Simulation summary

Be2SbN3 (Cmc21) by PBEsol -> cell volume per atom 9.6 Å^3/atom
Ti3MoRh2 (P4/mmm, #123) by SevenNet-0 (machine-learned potential) -> cell volume per atom 15.4 Å^3/atom
Ni7Cu5 (Pmm2, #25) by PBEsol -> cell volume per atom 10.7 Å^3/atom
Fe3InSnPb (Amm2, #38) by HSE06 -> cell volume per atom 20.1 Å^3/atom
Ni3Fe5 (Cmmm, #65) by PET-OMat-S (machine-learned potential) -> cell volume per atom 11.4 Å^3/atom
Hf2PtSe4Te2 (Cm) by r²SCAN+rVV10 -> cell volume per atom 25.9 Å^3/atom
Ag4MnCoAl2S8 (C2) by PBEsol -> cell volume per atom 20.2 Å^3/atom
B20 RuGe (P213) by r2SCAN -> cell volume per atom 14.3 Å^3/atom
ceria (CeO2) by PBEsol -> cell volume per atom 13.1 Å^3/atom; vs experiment: volume = 13.18 Å³/atom (298 K, diffraction)
IrPb4 (P4/nbm) by PBEsol -> cell volume per atom 25.7 Å^3/atom
beta-CuI (P-3m1, #164) by r²SCAN+D3(BJ) -> cell volume per atom 26.2 Å^3/atom; vs experiment: CuI (F-43m): volume = 27.74 Å³/atom (diffraction)
Zn4InGaMg2 (P-1, #2) by PET-OMAD-S (machine-learned potential) -> cell volume per atom 17.5 Å^3/atom
La2Cu4P3 (I-4m2, #119) by PET-OMat-S (machine-learned potential) -> cell volume per atom 17.8 Å^3/atom
Sn2SbSe4 (Fdd2) by PBEsol -> cell volume per atom 27.8 Å^3/atom
fergusonite LuNbO4 (C2/c, #15) by MACE-MPA-0 (machine-learned potential) -> cell volume per atom 12.2 Å^3/atom
Ba2SnTiO6 (Fm-3m, #225) by PBEsol -> cell volume per atom 13.3 Å^3/atom
Co3Al (I4/mmm, #139) by PET-OMat-S (machine-learned potential) -> cell volume per atom 11.4 Å^3/atom
Pd2AuAg2In2 (C2/m, #12) by r2SCAN -> cell volume per atom 17.8 Å^3/atom
PtNi2Cu5 (I4/mmm, #139) by EAM (force field) -> cell volume per atom 11.5 Å^3/atom
CsRbLi2Cd2Te4 (C222, #21) by HSE06 -> cell volume per atom 33.8 Å^3/atom
PbSO (P2_13, #198) by r2SCAN -> cell volume per atom 18.0 Å^3/atom
BaMgLa2O5 (Immm) by r2SCAN -> cell volume per atom 15.5 Å^3/atom
SrSiBi2O8 (P-3, #147) by WC -> cell volume per atom 13.7 Å^3/atom
Ir2P3N (P2_1, #4) by N12 -> cell volume per atom 13.5 Å^3/atom
Cu4Pd2AuSn (Amm2, #38) by PBEsol -> cell volume per atom 14.0 Å^3/atom
CoPt4 (R-3m, #166) by r2SCAN -> cell volume per atom 14.6 Å^3/atom
Y6AgAuZn4 (I4/mmm, #139) by PET-MAD-S 1.6 (machine-learned potential) -> cell volume per atom 22.9 Å^3/atom
Ca5Li (P-1, #2) by r2SCAN -> cell volume per atom 39.8 Å^3/atom
BaMg2Te2S (Imm2, #44) by HSE06 -> cell volume per atom 29.5 Å^3/atom
SrRh2O6 (P-31m, #162) by r2SCAN -> cell volume per atom 13.9 Å^3/atom
NaZr2AsTe2 (R-3m, #166) by r2SCAN -> cell volume per atom 25.3 Å^3/atom
Fe4CoPdNi2 (I4mm, #107) by r2SCAN -> cell volume per atom 11.9 Å^3/atom